First-principles data

| compound | symmetry | case | experiment | functional | result |
|---|---|---|---|---|---|
| Sr2Au2Ge3 | Cmcm | - | - | r2SCAN | CIELAB lightness L* 74; a* value -1; CIELAB b* -4; CIELAB chroma C* 4 |
| tetragonal Cu₅ZnAl₂ | I4₁/amd, No. 141 | - | - | r2SCAN | density of states at the Fermi level 0.21 per eV per atom |
| MnFe3(PO4)4 | Pmn21 | - | - | r2SCAN+U | per-atom electron population of the occupied Mn(3d) states 4.9; occupied Mn 3d band centre relative to the VBM -3.30 eV; per-atom electron population of the occupied Fe(3d) states 5.6; occupied Fe 3d band centre relative to the VBM -5.93 eV; per-atom electron population of the occupied P(3p) states 1.0; occupied P 3p band centre relative to the VBM -5.36 eV |
| La2Ir3AuGe4 | P-4m2 | - | - | r2SCAN | unscreened Drude ħω_p 3.98 eV; minimum principal-axis bare plasma energy ħω_p,min 1.87 eV; first (lowest) plasmon energy 15.47 eV; LSPR quality factor −ε′/ε″ (λ = 633 nm) 0.18; percentage of solar radiation absorbed by an opaque slab 42 %; daylight transmittance of a 10 nm film 40 % |
| cubic Y₃Os₄Ge₁₃ | Pm3̄n, No. 223 | - | - | r2SCAN | elastic constant C11 238 GPa; elastic constant C12 72.5 GPa; elastic constant C44 67.1 GPa |
| Sr2Rh4InGe3 | P-4m2 | - | - | r2SCAN | worst-axis ρ_0λ 31.6 ×10⁻¹⁶ Ω m² |
| tetragonal TiTa₂Mo | P4/mmm, No. 123 | - | - | r2SCAN | CIELAB lightness L* 76; a* value 5; CIELAB b* 1; CIELAB chroma C* 5 |
| orthorhombic Pd₃Ag₂Sn | Cmmm, No. 65 | 119Sn Mössbauer resonance | - | r2SCAN | tin isomer shift referenced to SnO₂ or CaSnO₃ 1.69 mm/s; nuclear quadrupole splitting of Sn -0.51 mm/s; V_zz(Sn) 5.85 ×10²¹ V/m²; (V_xx − V_yy)/V_zz at the Sn site 0.59 |
| orthorhombic Ba₅In₄Sb₆ | Pmmn, No. 59 | - | - | r2SCAN+rVV10 shifted to the HSE06 gap | refractive index n_a at 589 nm 4.52; n (E ∥ b, λ = 589 nm) 3.51; refractive index at 589 nm for light polarized along c 4.61 |
| Ga2Ti5N3 | R-3m | - | - | r2SCAN | CIELAB lightness L* 79; a* value 0.00; CIELAB b* 2; CIELAB chroma C* 2 |
| Pu2C2I | C2/c | - | - | r2SCAN | computed smallest direct band-gap energy E_g,dir 0.13 eV; computed band gap in the presence of spin-orbit coupling 0.00 eV |
| tetragonal V₂Rh₂Pd | P4/mbm, No. 127 | - | - | r2SCAN | d_NN(V–Rh) 2.46 Å; closest Pd–Pd contact distance 2.78 Å |
| orthorhombic TmNiGa | Pnma, No. 62 | - | - | r2SCAN | elastic constant C11 155 GPa; elastic constant C12 50.5 GPa; elastic constant C13 83.6 GPa; elastic constant C22 184 GPa; elastic constant C23 104 GPa; elastic constant C33 155 GPa |
| monoclinic RbLiWO₄ | Cc, No. 9 | - | - | r2SCAN shifted to the HSE06 gap | direct optical absorption onset E_onset at 1 μm⁻¹ 6.79 eV; computed blueshift of the absorption onset from the bandgap 0.33 eV; direct optical absorption onset E_onset at 10 μm⁻¹ 6.85 eV; direct optical absorption coefficient α at λ = 589 nm 0.00 per μm; ideal solar conversion efficiency of a 0.5 micron thick PV cell without phonon-assisted absorption 0.0 % |
| orthorhombic Pd₃CuAg₂ | Cmmm, No. 65 | - | - | r2SCAN | density of states at the Fermi level 0.43 per eV per atom |
| triclinic Gd(NO₃)₃·6H₂O | P1̄, No. 2 | - | volume 9.97 Å³/atom (173 K, diffraction) | r2SCAN+rVV10 | volume 9.4 Å³ per atom |